Simulation summary

1. MgCoCl4 [P2/m]: r2SCAN+U cell volume per atom 22.7 Å3/atom
2. LiFeF6 [R-3]: PBE+U cell volume per atom 12.8 Å3/atom
3. orthorhombic disilyl telluride [Pnn2, no. 34]: r2SCAN+rVV10 cell volume per atom 16.3 Å3/atom
4. HfNi3Be2 [P6/mmm]: r²SCAN cell volume per atom 11.2 Å3/atom
5. tetragonal AgFSSr [P4/nmm, no. 129]: r2SCANh cell volume per atom 18.8 Å3/atom
6. triclinic Al2BaS6Si [P1, no. 1]: r2SCAN+rVV10 cell volume per atom 22.6 Å3/atom
7. tetragonal BaBrF5Pb2 [P4/nmm, no. 129]: r²SCAN cell volume per atom 19.2 Å3/atom
8. LaWN3 [R-3c], no spin: GGA-PBE cell volume per atom 12.8 Å3/atom
9. tetragonal Cu2FeRuS4 [I-42m, no. 121]: r²SCAN cell volume per atom 17.8 Å3/atom
10. monoclinic F4H2Mg [C2/m, no. 12]: r2SCAN+rVV10 cell volume per atom 9.4 Å3/atom
11. tetragonal Li2Ni3P3 [P4/nmm, no. 129]: r²SCAN cell volume per atom 12.9 Å3/atom
12. Pb2FeNbO6 [Amm2]: r2SCAN+U cell volume per atom 13.2 Å3/atom
13. Ba3InS4Cl [I4/mcm]: r²SCAN cell volume per atom 28.5 Å3/atom; vs measured: volume = 27.93 Å³/atom (296 K, diffraction)
14. vacancy-ordered double perovskite cesium titanium bromide: r2SCAN+rVV10 cell volume per atom 33.2 Å3/atom
15. AsBr3Cl2 [P63/mmc]: r2SCAN+D4 cell volume per atom 31.5 Å3/atom
16. YAg4Si2 [Cmmm]: r²SCAN cell volume per atom 18.1 Å3/atom
17. tetragonal FeK2O4V [I-4, no. 82]: r2SCAN+U cell volume per atom 15.7 Å3/atom
18. monoclinic Ca2MnN3Sr [P2_1/m, no. 11]: r²SCAN cell volume per atom 17.0 Å3/atom
19. UNi4Al [Cmmm]: r²SCAN cell volume per atom 13.8 Å3/atom
20. tetragonal F13Pd2Tl5 [I4/mmm, no. 139]: r²SCAN cell volume per atom 15.4 Å3/atom
21. monoclinic CoO4Sr2 [P2_1, no. 4]: r2SCAN+U cell volume per atom 16.5 Å3/atom
22. K4AuTlSn3 [Cc]: r²SCAN cell volume per atom 36.3 Å3/atom
23. Tl2Pb3Se4 [C2/m]: r2SCAN+rVV10 cell volume per atom 30.9 Å3/atom
24. monoclinic CaFeN3Si [Cc, no. 9]: r²SCAN cell volume per atom 12.1 Å3/atom